DFT results

compound & symmetry & theory & remark & net magnetic moment μ [Bohr magnetons per atom] & observed \\
\hline
CrCl3 & C2/m & revPBE & it relaxed far from the starting structure & 0.8 & CrCl3 (rhombohedral low-temperature phase, R-3): saturation moment per atom 0.75 μB (in a saturating field, 2 K, magnetization) \\
alpha-MoMnO₄ & - & rev-vdW-DF2 & in its own antiferromagnetic order & 0.0 & - \\
cementite (Fe₃C) & - & r2SCAN & - & 1.7 & saturation moment per atom 1.2 μB (cementite, 291 K, average per Fe atom at 18 C) \\
FeB-type TiB & - & RPBE & - & 0.0 & - \\
CoPS₃ & No. 12 & revPBE & it relaxed far from the starting structure; in its own antiferromagnetic order & 0.0 & - \\
polydymite (Ni₃S₄) & - & revPBE+D3 & D3 may have made this false & 0.0 & - \\
hexagonal CrH & No. 194 & vdW-DF2 & - & 0.0 & - \\
B2 RuZr & No. 221 & vdW-DF2 & - & 0.0 & - \\
layered perovskite Sr2RuO4 & I4/mmm & BEEF-vdW & in its own antiferromagnetic order & 0.0 & - \\
Mo₃Sb₇ & No. 229 & r²SCAN0 & - & 0.2 & - \\
Au₂Hf & No. 139 & PBE+D3 & - & 0.0 & - \\
GdC₂ & No. 139 & B3LYP & in its own antiferromagnetic order & 0.0 & - \\